Computed values

Formula & Space group & Method & Remark & Result & measured \\
\hline
hexagonal La2O3 & P-3m1 & vdW-DF2 & - & calculated minimum direct energy gap 3.93 eV & La2O3 (C-form, Ia-3): optical gap 5.6 eV (film, onset of strong absorption, UV absorption edge) \\
Ba2YCu3O7 & Pmmm & GGA-PBEsol & - & m_spin(Cu) 0.00 μ_B & - \\
BaLa2In2S7 & Pbam, orthorhombic & r2SCAN+D4 & - & volume per atom 24.6 A^3/atom & - \\
CrCl2 & Pnnm & RPBE & it relaxed far from the starting structure & lattice constant a 7.322 Å; b 9.166 Å; c 3.425 Å & a = 5.974, b = 6.624, c = 3.488 Å (diffraction, on the paper's own axes) \\
Heusler Mn2VGa & Fm-3m & r²SCAN & - & E_form -0.31 eV/atom & - \\
rhombohedral bismuth selenide & - & GGA-PBE & - & calculated minimum direct energy gap 0.77 eV & band gap 0.28 eV (tetradymite type) \\
germanium (Ge) & - & GGA-PBEsol & - & lattice constant a 5.674 Å & a = 5.646 Å (diamond, 300 K) \\
GdNi & Cmcm, orthorhombic & vdW-DF2 & - & E_form -0.55 eV/atom & formation enthalpy -60 kJ/mol (by direct synthesis calorimetry) \\
Ba3Dy2P4S16 & Pbcn & r2SCANh & 4f levels left out & calculated band gap Eg 3.39 eV & - \\
MoPt2-type VPt2 & Immm, orthorhombic & r2SCAN+rVV10 & - & volume per atom 14.4 A^3/atom & volume 14.39 Å³/atom (diffraction) \\
C15 ZrCr2 & Fd-3m & OFR2 & - & elastic constant C33 268 GPa; elastic constant C44 64.5 GPa; elastic constant C66 64.5 GPa & - \\
tetragonal zirconia & - & HSE & - & E_form -3.57 eV/atom & ZrO2 (baddeleyite, P21/c): formation enthalpy -1097.5 kJ/mol (298 K) \\